First-principles data

r2SCAN+SOC gives Zr₅TaAsN₅ in Cm (two solute atoms near each other) a near-Fermi-level density of states (DOS, window half-width ≈ 0.4 eV) of 0.325 states/eV per atom. EAM (force field) predicts that WPd₂Pt₆ in Immm has a shear sound speed (polycrystalline) of 1.633 km/s and a θD from elastic constants of 222.2 K. r²SCAN predicts that K₂Cu₃Se₄O₁₂ in P-1 has a maximum atom-resolved spin moment of 0.707 μB. GGA-PBEsol predicts that Sn substituting for As in SbAs2Se6 in C2/c (1 in 8) has a unit cell dimension a of 13.87 Å, a unit-cell edge length b of 10.44 Å, a lattice parameter c of 6.890 Å, an average nearest-neighbor distance at the 6-coordinate dopant site of 2.785 Å and a change in cell volume per atom of 1.232 %. HISS predicts that Mo2C in Pnnm has a calculated band-gap energy of 0.00 eV. As measured, Mo2C (hexagonal, L'3 type, P63/mmc) has a band gap of 0 eV (a metal, no gap). GGA-PBEsol gives the Mo_{Ta} defect in 1:2 ordered perovskite Ba₃MgTa₂O₉ (on 1 of 6 sublattice sites) (remark: doubtful: differences from other cells or methods may come from unequal k-meshes, smearings or other settings) a maximum atom-resolved spin moment of 0.477 μB. HISS predicts that a neutral Pd-on-Ca antisite in Ca2RhPdN in P4/mmm (40-atom cell) has a near-Fermi-level density of states (DOS, window half-width ≈ 0.4 eV) of 0.312 states/eV per atom. HISS predicts that Pd₃Se₂ (100) in Cmcm (7.1 Å slab) has a calculated band-gap energy of 0.00 eV. SOGGA gives the Hfᵢ× defect in ordered Hf₀.₅Zr₀.₅S₁.₅Te₀.₅ in P2/m (24 atoms/cell) a calculated highest occupied to lowest unoccupied eigenvalue gap of 0.000 eV. r²SCAN predicts that the V_{O}× defect (site 1 of 2) in SrYO in P-1 (36 atoms/cell) has a near-Fermi-level density of states (DOS, window half-width ≈ 0.4 eV) of 0.726 states/eV per atom. vdW-DF-cx predicts that the (11-20) surface of Fe5Ge in P-3m1 (8.0 Å film) has a calculated band-gap energy of 0.00 eV. GGA-PBEsol predicts that a neutral Zr vacancy (site 4 of 5) in Mg3HfZr12 in P4/mmm (32-atom cell) has a near-Fermi-level density of states (DOS, window half-width ≈ 0.4 eV) of 1.170 states/eV per atom. PET-OMat-S (machine-learned potential) gives Mo2P in I4/mcm a volume per atom of 14.2 Å3/atom. HSE06 gives SrNiCu₂ in R-3m (remark: doubtful: it includes the strain energy of another functional's geometry) a formation energy per atom of 0.01 eV per atom. HSE06 gives Ag substituting for Nb in LiNbO2 in P63/mmc (1 in 8) (remark: doubtful: it includes the strain energy of another functional's geometry) an energy of substitution of 6.89 eV. HSE06 gives a neutral Zn vacancy (site 1 of 5) in Ca2Zn7Ga in P-4m2 (30-atom cell, from the pure elements) (remark: doubtful: it includes the strain energy of another functional's geometry) an energy of formation of 0.55 eV. PET-OMAD-S (machine-learned potential) predicts that MgCu₂SiS₄ in I-42m (remark: without LO-TO splitting) has a top zone-centre optical mode of 501 cm⁻¹. GGA-PBEsol predicts that BiPO₄ (100) in Cmcm (7.0 Å slab) has an ionization potential (IP) of 7.31 eV. HSE06 gives Hf₆Al₂N in Fm-3m (remark: doubtful: it includes the strain energy of another functional's geometry) a formation energy per atom of -0.56 eV per atom. GGA-PBEsol predicts that Y₂IrGe in P2₁/m has a volume per atom of 21.7 Å3/atom. HISS gives a freestanding sheet of ordered InSe₀.₅S₀.₅ in Imm2 (layer count 2) an ionization potential (IP) of 6.67 eV. GGA-PBEsol gives Na₄NiPdCr₂F₁₄ in C2/m (remark: doubtful: a missing or small moment may come from starting with too little spin, or none) a magnetic moment per atom of 0.27 μB/atom. HSE06 gives the Pt_{Te} defect in beta-TeO₃ (on 1 of 8 sublattice sites) a calculated largest eigenvalue gap in the neighborhood of the Fermi level of 1.077 eV, a calculated highest occupied to lowest unoccupied eigenvalue gap of 0.000 eV, a total magnetization of the cell of 2 μB and a maximum atom-resolved spin moment of 0.574 μB. Experimentally, undoped TeO3 (VF3-type rhombohedral (phase I, beta-TeO3), R-3c) has a band gap of 3.25 eV (powder). HSE06 predicts that SrCu₂SiS₄ (100) in I-42m (12.3 Å slab) has a specific surface energy of 0.35 J m⁻².